Task: estimate the hybrid DFT (HSE06) result for Li1 O31 Sc1 Zr15 (P1).
Answer: theoretical band gap 2.17 eV

Task: estimate the DFT (r2SCAN) result for B8 Pb2 Sc3 Ta2 (Pmmm).
Answer: mass density 8.50 g/cm^3, energy relative to competing phases 74 meV per atom, E_coh 6.30 eV per atom and total DOS at the Fermi energy 0.18 per eV per atom

Task: estimate the DFT (r2SCAN) result for K2Nb6P3S6 (P63/mcm).
Answer: bulk elastic modulus 83 GPa

Q: What does r2SCAN+D4 give for As1 Br8 Cl24 I12 Sb3 (P-1)?
A: The volume is 33.6 A^3/atom.

Q: What does r2SCAN+rVV10 give for Br1 Rh1 Te1 (Pmmn)?
A: The mass density is 6.82 g/cm^3, the energy relative to competing phases is 41 meV per atom, the E_coh is 3.77 eV per atom and the total DOS at the Fermi energy is 0.20 per eV per atom.

Task: estimate the r2SCAN+U result for Ir1 Li1 Ni12 O14 (R-3).
Answer: volume 9.2 A^3/atom

Task: estimate the hybrid DFT (HSE06) result for Cs4HfSeS3 (P-43n).
Answer: theoretical smallest valence-to-conduction band separation at the same k-point 4.01 eV and theoretical band gap with SOC 3.96 eV

Q: What does DFT (r2SCAN) give for Ca1 O3 Rh1 (C2/m)?
A: The Wulff-averaged surface energy is 0.89 J m⁻², the percentage of total facet area from the dominant form in the equilibrium morphology is 37 %, the equilibrium morphology flatness is 1.24, the elongation of the equilibrium crystal shape is 1.23, the Wulff crystal sphericity is 0.91 and the formation energy E_f of 5 nm NPs is -1.685 eV per atom.

Q: What does DFT (r2SCAN) give for Ga4 Nb1 Ru3 (Im-3m)?
A: The modulus of elasticity in shear is 59 GPa and the Young's modulus is 160 GPa.

Task: estimate the r2SCAN+U result for Ca5V2O10 (P21/c).
Answer: mass density 2.99 g/cm^3 and energy relative to competing phases 69 meV per atom

In the lab, Cd3 O4 Zn1 (alloy, Fm-3m) shows an optical gap of 2.8 eV.
Q: What does hybrid DFT (HSE06) give for Cd3 O4 Zn1 (Pmn21)?
A: The theoretical smallest valence-to-conduction band separation at the same k-point is 0.78 eV and the theoretical band gap with SOC is 0.77 eV.

Q: What does r2SCAN+rVV10 give for half-Heusler TiCoSb?
A: The volume is 16.6 A^3/atom.

Task: estimate the DFT (r2SCAN) result for Cu1 O2 Pd1 (Pmna).
Answer: E_f -0.71 eV per atom

Task: estimate the r2SCAN+rVV10 result for AlSiTe (R-3m).
Answer: E_f -0.29 eV per atom

Task: estimate the hybrid DFT (HSE06) result for Ba2 Nb2 O7 (Cmc21).
Answer: theoretical band gap 4.09 eV

Task: estimate the DFT (r2SCAN) result for HfSnO4 (P21212).
Answer: bulk elastic modulus 190 GPa

Q: What does DFT (r2SCAN) give for Ag3 Ni2 O6 (P63/mcm)?
A: The bulk elastic modulus is 129 GPa.

Task: estimate the DFT (r2SCAN) result for Cl2 H12 Ra7 (P-6).
Answer: E_f -0.90 eV per atom

Task: estimate the r2SCAN+U+rVV10 result for Cr3 Fe2 O12 (P21/c).
Answer: mass density 3.25 g/cm^3 and energy relative to competing phases 15 meV per atom

Q: What does DD-RSH-CAM give for alpha-NaAlO2 (R-3m)?
A: The theoretical band gap is 9.13 eV.

Task: estimate the r2SCAN+rVV10 result for B2 F6 Te1 (P31).
Answer: modulus of elasticity in shear 3 GPa and Young's modulus 8 GPa

Task: estimate the r2SCAN+U result for Cl4 Ti1 (P21/c).
Answer: bulk elastic modulus 4 GPa

Task: estimate the r2SCAN+rVV10 result for HgZn2BeTe4 (I-42m).
Answer: volume 27.9 A^3/atom

Task: estimate the DFT (r2SCAN) result for the NiAs-type TiAs (10-12) surface.
Answer: work function 4.08 eV